PBEsol gives Mn₃TaHf₂ (P6₃/mmc, No. 194) an enthalpy of formation of -0.18 eV/atom.
r²SCANh predicts that Al₃YN₄ (Cm, No. 8) has an enthalpy of formation of -1.45 eV/atom.
rev-vdW-DF2 predicts that InBi₃Se₆ (R3m, No. 160) has an enthalpy of formation of -0.41 eV/atom.
r2SCAN gives Cd₂HgS₃ (Imm2, No. 44) an enthalpy of formation of -0.60 eV/atom.
optB86b-vdW predicts that Pr₂NBr₂F (Ibam, No. 72) has an enthalpy of formation of -2.43 eV/atom.
HSE06+D3 predicts that K₃As (P6₃/mmc, No. 194) has an enthalpy of formation of -0.44 eV/atom. In the lab, it shows a formation enthalpy of -190 kJ/mol, or -0.48 eV/atom (298 K, thermochemical tables).
r²SCAN+U gives WZn₂O₄ (C2/c, No. 15) an enthalpy of formation of -1.71 eV/atom.
r2SCAN predicts that Bi₅Sr₈As (I-4, No. 82) has an enthalpy of formation of -1.12 eV/atom.
r2SCAN gives BiAgOSe (P4/nmm, No. 129) an enthalpy of formation of -0.71 eV/atom.
HSE06 gives Mg2InN (P63/mmc) an enthalpy of formation of -0.47 eV/atom.
r2SCAN predicts that AuCu3-type Pt₃Pu has an enthalpy of formation of -0.87 eV/atom. In experiments on it, the formation enthalpy is -219 kJ/mol (298 K, Knudsen effusion mass spectrometry).
r2SCAN predicts that HoFe2Al (Pmma) has an enthalpy of formation of -0.25 eV/atom.
r2SCAN gives ordered Hf₀.₂Zr₀.₈N (I4/m, No. 87) an enthalpy of formation of -1.94 eV/atom.
r²SCAN+rVV10 predicts that PdTeI (P4₂/mmc, No. 131) has an enthalpy of formation of -0.35 eV/atom.
HSEsol gives SnHgK₂Se₄ (I-42m, No. 121) an enthalpy of formation of -0.84 eV/atom.
r2SCAN predicts that NbBaS₃ (Pm-3m, No. 221) has an enthalpy of formation of -1.70 eV/atom.